Simulation summary

| Compound | Space group | Case | Functional | Remark | Result | measured |
|---|---|---|---|---|---|---|
| BiCs2F6Hg | Fm-3m | - | revTPSS | - | DOS(EF) 0.351 states/eV per atom | - |
| InN2Y | P4/mmm | +2% (001) biaxial strain, out-of-plane dimension fixed | DFT (PBE) | - | DOS(EF) 0.046 states/eV per atom; E_strain 11.15 meV/atom; direction-averaged in-plane stress σip (positive for tension) 6.261 GPa | - |
| Al7Mg | R-3m | - | PBE+D3 | - | DOS(EF) 0.372 states/eV per atom | - |
| 1T-NbTe2 | P-3m1 | - | PBE+D3(BJ) | - | DOS(EF) 0.654 states/eV per atom; avg. Fermi velocity vF 4.706 10⁵ m/s | - |
| VN | P4/nmm | at 4 GPa | LDA (VWN) | - | DOS(EF) 0.771 states/eV per atom; avg. Fermi velocity vF 4.538 10⁵ m/s | - |
| VC | P-6m2 | - | DFT (PBE) | - | DOS(EF) 1.196 states/eV per atom; avg. Fermi velocity vF 2.453 10⁵ m/s; energy difference ΔE vs. the rock salt (B1) structure 361.5 meV/atom | - |
| rhodium | Fm-3m | - | r2SCAN meta-GGA | - | DOS(EF) 1.234 states/eV per atom; avg. Fermi velocity vF 6.428 10⁵ m/s; Hill-averaged shear modulus GH 165.9 GPa; Young's modulus (Voigt–Reuss–Hill average) 416.4 GPa; C11 451.6 GPa; C12 199.0 GPa | shear modulus 154.2 GPa (single crystal, Voigt average of elastic constants measured at room temperature), Young's modulus 378 GPa (fcc, 293 K, dynamic), C11 413 GPa (single crystal), C12 194 GPa (single crystal) |
| Co2Si2Zr | I4/mmm | +3% isotropic strain within the (001) plane | r2SCAN meta-GGA | - | DOS(EF) 0.639 states/eV per atom | - |
| Co2V | P-3m1 | - | RPBE | - | DOS(EF) 1.367 states/eV per atom; avg. Fermi velocity vF 2.606 10⁵ m/s; DOS spin polarization near EF -29.81 %; maximum atom-resolved spin moment 0.957 Bohr magnetons | - |
| rock-salt zirconium nitride | Fm-3m | - | DFT (PBE) | - | DOS(EF) 0.318 states/eV per atom; avg. Fermi velocity vF 10.68 10⁵ m/s | - |
| GaAs | P63/mmc | at 4 GPa | PBE+D3(BJ) | - | DOS(EF) 0.387 states/eV per atom; avg. Fermi velocity vF 8.786 10⁵ m/s | - |
| cobalt | Fm-3m | - | DFT-LDA | doubtful | DOS(EF) 1.174 states/eV per atom | - |
| CoPdPtZn | Pmm2 | +2% isotropic strain within the (100) plane | optB88-vdW | - | DOS(EF) 0.978 states/eV per atom; avg. Fermi velocity vF 2.570 10⁵ m/s; DOS spin polarization near EF -70.95 %; maximum atom-resolved spin moment 1.910 Bohr magnetons | - |
| InNPTl | R3m | at a pressure of 3 GPa | r²SCAN+D3(BJ) | - | DOS(EF) 0.165 states/eV per atom | - |
| Mn2PBr | P3m1 | on the lattice of Mn2PI | rVV10 | - | DOS(EF) 0.373 states/eV per atom; avg. Fermi velocity vF 1.789 10⁵ m/s; DOS spin polarization near EF -15.23 %; maximum atom-resolved spin moment 3.488 Bohr magnetons | - |
| GeNiPtSi | Pmn21 | +0.75% [100]/[010] shear strain | r2SCAN meta-GGA | - | DOS(EF) 0.286 states/eV per atom | - |
| titanium carbide | P63mc | - | LDA (VWN) | - | DOS(EF) 0.138 states/eV per atom | - |
| WC | Fm-3m | - | revPBE | - | DOS(EF) 0.548 states/eV per atom | - |
| RuWO5 | Amm2 | - | DFT-LDA | - | DOS(EF) 0.245 states/eV per atom | - |
| IPZn2 | P-6m2 | at a pressure of 0.5 GPa | rVV10 | - | DOS(EF) 0.202 states/eV per atom; avg. Fermi velocity vF 4.935 10⁵ m/s | - |
| ordered Sn0.5Ge0.5Te | Pmn21 | at a pressure of 3 GPa | DFT-LDA | - | DOS(EF) 0.072 states/eV per atom | - |
| Sr2NbPbO6 | P4/mmm | - | r2SCAN meta-GGA | - | DOS(EF) 0.083 states/eV per atom | - |
| CoF4Mn | Cmmm | - | DFT (PBE) | - | DOS(EF) 1.295 states/eV per atom; DOS spin polarization near EF 100 %; maximum atom-resolved spin moment 4.318 Bohr magnetons | - |
| AlW3 | Fm-3m | - | RPBE | - | DOS(EF) 0.870 states/eV per atom | - |
| ordered Sn0.375Ge0.625 | P-43m | fixed Sn3Si5 cell | DFT (PBE) | - | DOS(EF) 0.029 states/eV per atom | - |
| N2NbZr | I41/amd | - | DFT (PBE) | - | DOS(EF) 0.430 states/eV per atom | - |
| AuCdP3 | C2/m | -1% isotropic strain within the (010) plane | PBE+D3(BJ) | - | DOS(EF) 0.215 states/eV per atom | - |
| ordered Si0.5Ge0.5 | P63/mmc | - | optB88-vdW | - | DOS(EF) 0.383 states/eV per atom; avg. Fermi velocity vF 11.19 10⁵ m/s; Hill-averaged shear modulus GH 22.64 GPa; Young's modulus (Voigt–Reuss–Hill average) 60.28 GPa | - |
| AlCoMnZr | F-43m | - | PW91 | - | DOS(EF) 1.302 states/eV per atom; avg. Fermi velocity vF 1.408 10⁵ m/s; DOS spin polarization near EF -92.65 %; maximum atom-resolved spin moment 0.917 Bohr magnetons | - |
| β-MnO2 | P42/mnm | +2.4% biaxial strain in the (001) plane | DFT (PBEsol) | - | DOS(EF) 0.250 states/eV per atom; maximum atom-resolved spin moment 2.146 Bohr magnetons; E_strain 13.84 meV/atom; direction-averaged in-plane stress σip (positive for tension) 9.880 GPa | unstrained MnO2 (P42/mnm): ordered moment 2.34 μB (for Mn) |
| CaF2-type cobalt disilicide | - | - | r2SCAN meta-GGA | - | DOS(EF) 0.324 states/eV per atom; avg. Fermi velocity vF 7.894 10⁵ m/s | - |
| CdI2-type titanium ditelluride | - | - | r²SCAN+rVV10 | - | DOS(EF) 0.422 states/eV per atom; avg. Fermi velocity vF 3.843 10⁵ m/s | - |